CdAgBi in P6$_{3}$mc
functional: DFT (PBEsol)
volume: 24.8 Å³ per atom

ordered Cd$_{0.25}$Zn$_{0.75}$O in R3m, at 3 GPa
functional: mBEEF
volume: 12.9 Å³ per atom

GaBNAs in P$\bar{6}$m2, +1% biaxial strain in the (0001) plane
functional: r2SCAN+rVV10
volume: 16.4 Å³ per atom

Ti$_{3}$RuCoCu in P4mm
functional: DFT (r2SCAN)
volume: 13.9 Å³ per atom

HfTaInAl in P4mm
functional: TM
volume: 18.6 Å³ per atom

PtNiS4 in P2/m
functional: rVV10
volume: 17.7 Å³ per atom

Al6N2P2SbAs in P1
functional: HSE12s
volume: 17.7 Å³ per atom

MgZnSn in P6$_{3}$mc
functional: DFT (PBEsol)
volume: 20.9 Å³ per atom

BaBiPO$_{6}$ in P312
functional: MS-PBEl
volume: 15.0 Å³ per atom

WRh in Pmma
functional: DFT (PBEsol)
volume: 14.4 Å³ per atom

wurtzite GaN in P63mc, +2% biaxial strain in the (10-10) plane
functional: Tersoff (force field)
volume: 11.7 Å³ per atom
measured: unstrained GaN (P63mc): volume 11.52 Å³/atom (diffraction)

Mo2CrMn3 in R-3m, +0.5% biaxial strain in the (0001) plane
functional: BLYP
volume: 13.0 Å³ per atom

CdPb$_{2}$S$_{3}$ in Immm
functional: DFT (PBEsol)
volume: 23.7 Å³ per atom

CaGaH5 in F-43m
functional: PET-OMAD-S+D3(BJ) (machine-learned potential)
volume: 8.8 Å³ per atom

mercuric telluride in P3$_{2}$21
functional: DFT (r2SCAN)
volume: 32.8 Å³ per atom
measured: HgTe (F-43m): volume 33.70 Å³/atom (diffraction)

GaAlTe$_{3}$ in Cmc2$_{1}$
functional: HSE06+D3(BJ)
volume: 27.4 Å³ per atom